First-principles data

## In2PbFeCl6 (R-3), -0.8% uniaxial strain along [11-20]
PBEsol results
unit-cell parameter c: 16.82 angstrom
mass density: 4.344 g/cm3
avg. NN distance r_NN: 2.604 angstrom

## ordered In0.6Ga0.4As0.6Sb0.4 (I-4m2), -2.4% uniaxial strain along [100]
r²SCAN results
unit-cell parameter c: 31.01 angstrom
mass density: 5.582 g/cm3
avg. NN distance r_NN: 2.600 angstrom
shortest bond length from Ga to its first coordination sphere: 2.516 angstrom
maximum distance from Ga to its first-shell neighbors: 2.640 angstrom

## Mg2Sc2Li (I4/mmm), +3% biaxial strain in the (100) plane
r²SCAN results
unit-cell parameter c: 19.16 angstrom
mass density: 2.099 g/cm3
avg. NN distance r_NN: 3.046 angstrom
shortest bond length from Sc to its first coordination sphere: 3.003 angstrom
maximum distance from Sc to its first-shell neighbors: 3.563 angstrom
relative change in the (100) interplanar spacing: -2.609 %

## RuIn3 (P42/mnm), +0.5% uniaxial strain along [100]
HSE06 results
unit-cell parameter c: 7.250 angstrom
mass density: 8.279 g/cm3
avg. NN distance r_NN: 2.666 angstrom
shortest bond length from In to its first coordination sphere: 2.651 angstrom
maximum distance from In to its first-shell neighbors: 2.781 angstrom
mean transverse normal strain: -0.164 %
expt.: unstrained RuIn3 (P42/mnm): a = 7.003, c = 7.247 Å (diffraction)

## ordered Rb0.5Na2.5As (P3m1)
PBEsol results
remark: doubtful
unit-cell parameter c: 10.09 angstrom

## Zr3In2Ga (P4/mmm), -1.5% uniaxial strain along [100]
r²SCAN results
unit-cell parameter c: 12.96 angstrom
mass density: 7.661 g/cm3
avg. NN distance r_NN: 2.997 angstrom
shortest bond length from Ga to its first coordination sphere: 2.925 angstrom
maximum distance from Ga to its first-shell neighbors: 3.123 angstrom
mean transverse normal strain: 0.398 %

## ZrMn2Zn3 (P4/mmm)
PBEsol results
remark: not the ground state; doubtful
unit-cell parameter c: 9.423 angstrom

## C12H4N4S3 (Pna21), at 1.5 GPa
r²SCAN+D3(BJ) results
remark: doubtful: two programs disagree under rVV10
unit-cell parameter c: 8.192 angstrom
expt.: C12H4N4S3 (Pna21): a = 7.227, b = 18.902, c = 8.36 Å (173 K, diffraction, on the paper's own axes)

## BaCu2O2 (I41/amd)
HSE06 results
remark: doubtful: two programs disagree under PBEsol
unit-cell parameter c: 10.06 angstrom
expt.: a = 5.722, c = 10.064 Å (diffraction)

## In5H9 (I4mm)
rev-vdW-DF2 results
remark: doubtful
unit-cell parameter c: 4.815 angstrom

## TaRuCo2 (P4/mmm), -1.2% uniaxial strain along [100]
r²SCAN results
unit-cell parameter c: 3.709 angstrom
mass density: 13.10 g/cm3
avg. NN distance r_NN: 2.607 angstrom
shortest bond length from Co to its first coordination sphere: 2.607 angstrom
maximum distance from Co to its first-shell neighbors: 2.631 angstrom
mean transverse normal strain: 0.466 %

## HgSnSe (P3m1)
PBEsol results
unit-cell parameter c: 5.322 angstrom
mass density: 8.371 g/cm3
avg. NN distance r_NN: 2.910 angstrom

## NaInHfF6 (P312)
PBEsol results
remark: doubtful
unit-cell parameter c: 5.499 angstrom

## BaNiO3 (barium nickelate) (P63mc), +1% biaxial strain in the (10-10) plane
PBEsol results
unit-cell parameter c: 4.838 angstrom
mass density: 6.170 g/cm3
avg. NN distance r_NN: 2.057 angstrom
shortest bond length from Ba to its first coordination sphere: 2.797 angstrom
maximum distance from Ba to its first-shell neighbors: 3.560 angstrom
relative change in the (10-10) interplanar spacing: -0.496 %
expt.: unstrained BaNiO3 (P63mc): c = 4.83 Å

## ordered MgGa0.5Al1.5O4 (R3m), -2.4% biaxial strain in the (10-10) plane
HSE06 results
unit-cell parameter c: 13.81 angstrom
mass density: 4.196 g/cm3
avg. NN distance r_NN: 1.867 angstrom
shortest bond length from Mg to its first coordination sphere: 1.895 angstrom
maximum distance from Mg to its first-shell neighbors: 2.024 angstrom
relative change in the (10-10) interplanar spacing: 1.718 %

## TiIrO3 (R-3m)
PBEsol results
remark: doubtful
unit-cell parameter c: 8.330 angstrom